DFT results

the lead fluoride PbF3 [Fm-3m] was studied in HISS, where its theoretical band-gap energy equals 4.03 eV. the Ta-Ni-Ga compound TaNi2Ga [P4/mmm] (lattice fixed to that of VNi2Ga) was studied in r²SCAN+rVV10, where its theoretical band-gap energy equals 0.00 eV. Within HSE06, Cu2MnSbS4 [I-42m] is found to have a theoretical band-gap energy of 0.00 eV. Al3PAsSb [C222] (lattice fixed to that of Ga3PAsSb) was studied in WC, where its theoretical band-gap energy equals 0.81 eV. Ti3Au2NiInAl2 [Amm2] was studied in PBEsol, where its theoretical band-gap energy equals 0.00 eV. the lanthanum silver antimonide LaAgSb2 [P4/nmm] was studied in LDA, where its theoretical band-gap energy equals 0.00 eV. Measurements on LaAgSb2 (P4/nmm) find a band gap of 0 eV (a metal, no gap). Within r²SCAN+D3(BJ), the aluminum phosphide AlP [P4_2/mnm] is found to have a theoretical band-gap energy of 2.16 eV. As measured, AlP (F-43m) has a band gap of 2.43 eV. Within PBEsol, AgSiF6 [P-1] is found to have a theoretical band-gap energy of 0.00 eV. Within HISS, the Lu-Pd-Ag compound LuPd2Ag [P4/mmm] is found to have a theoretical band-gap energy of 0.00 eV. Na3HF2 [Immm] (uniaxial [001] strain of -1.6%) was studied in HSE06, where its theoretical band-gap energy equals 5.99 eV. Within LDA, the tin gold iodide Sn2AuI7 [P-1] is found to have a theoretical band-gap energy of 0.62 eV. Within rev-vdW-DF2, PbGe4SeTe4 [I4/mmm] is found to have a theoretical band-gap energy of 0.29 eV. Ca4PCl5 [C2/m] was studied in r²SCAN+D3(BJ), where its theoretical band-gap energy equals 2.28 eV. Within HSE06, the rubidium sodium indium iodide Rb2NaInI4 [P2/m] is found to have a theoretical band-gap energy of 3.47 eV. Ga3AlAs2Sb2 [R3m] (+1% uniaxial strain along [1-100]) was studied in HSE06, where its theoretical band-gap energy equals 0.19 eV. CuGa3As2Te2 [P-4m2] was studied in evGW0@r²SCAN, where its theoretical band-gap energy equals 0.74 eV.